When LiCo2Ge (Fm-3m) is measured, the volume is 11.41 Å³/atom (diffraction). SCAN gives LiCo2Ge (space group Fm-3m) an average volume per atom of 10.5 Å^3/atom.

PET-MAD-S 1.6 (machine-learned potential) predicts that tetragonal YGaN<sub>2</sub> (space group P-4m2) has an average volume per atom of 14.6 Å^3/atom.

Experiment gives unstrained Ag (Fm-3m) a volume of 17.05 Å³/atom (293 K, diffraction). r2SCAN gives face-centered cubic Ag (+1.5% (001) biaxial strain) an average volume per atom of 17.4 Å^3/atom.

PET-OMAD-S (machine-learned potential) gives rhombohedral AgHF<sub>2</sub> (space group R-3m) an average volume per atom of 13.8 Å^3/atom.

In the lab, LiCoO2 (R-3m) shows a volume of 8.04 Å³/atom (298 K, diffraction). WC gives layered lithium cobaltate (space group #166) an average volume per atom of 8.0 Å^3/atom.

Measurements on KYS2 (R-3m) at ambient pressure find a volume of 25.54 Å³/atom (293 K, diffraction). PBE predicts that rhombohedral KYS<sub>2</sub> (space group R-3m) (at 4 GPa) has an average volume per atom of 24.3 Å^3/atom.

MACE-MPA-0 (machine-learned potential) gives TaMoCN (space group P3m1) an average volume per atom of 10.8 Å^3/atom.

PET-OMAD-S (machine-learned potential) predicts that trigonal InBSbP (space group P3m1) has an average volume per atom of 19.5 Å^3/atom.

PBE predicts that zincblende GaSb (space group F-43m) (+1% (001) biaxial strain) has an average volume per atom of 30.6 Å^3/atom.

PBEsol gives antiperovskite Sr<sub>3</sub>NSb (space group Pm-3m) (+0.8% (111) biaxial strain) an average volume per atom of 27.3 Å^3/atom.

LDA gives CuAu-ordered GaAlN2 (space group P-4m2) an average volume per atom of 10.7 Å^3/atom.

LDA predicts that tetragonal Zn<sub>2</sub>SSe (space group P-4m2) (+4.5% (001) biaxial strain) has an average volume per atom of 20.8 Å^3/atom.